SOGGA11 run on orthorhombic ordered Sn0.2Ge0.8Se [Immm], -2% [001] uniaxial strain finished: volume = 22 Å³ per atom
DFT (PBEsol) run on orthorhombic Ta2Cd [Fmmm] finished: lowest optical phonon at the zone centre (negative if imaginary) = 59.25 cm⁻¹
HSE06@PBE run on alpha-LiIO3, uniaxial strain ∥ [0001]: +2%, transverse dimensions constant finished: theoretical smallest direct gap = 4.965 eV
r2SCAN+D3(BJ) run on rhombohedral VTe2 [R3m], at p = 1 GPa finished: volume = 25 Å³ per atom [measured: VTe2 (C2/m) at ambient pressure: volume = 24.47 Å³/atom (diffraction)]
r2SCAN meta-GGA run on cubic TiNiAgAl [F-43m] finished: formation energy = -0.2 eV per atom
DFT (PBEsol) run on cubic Au2Si [Fm-3m] finished: formation energy = 0.0 eV per atom
r2SCAN meta-GGA run on tetragonal Fe3N2 [I4/mmm], FM spin arrangement finished: density of states within about 0.4 eV of the Fermi level = 0.577 states/eV per atom, spin polarisation near the Fermi level = -29.97 %, largest spin moment on one atom = 3.071 μB
MACE-MPA-0 (machine-learned potential) run on B-Ta2O5, +1.5% [100] uniaxial strain finished: energy relative to the unstrained cell = 1.949 meV/atom, uniaxial stress, positive in tension = 3.349 GPa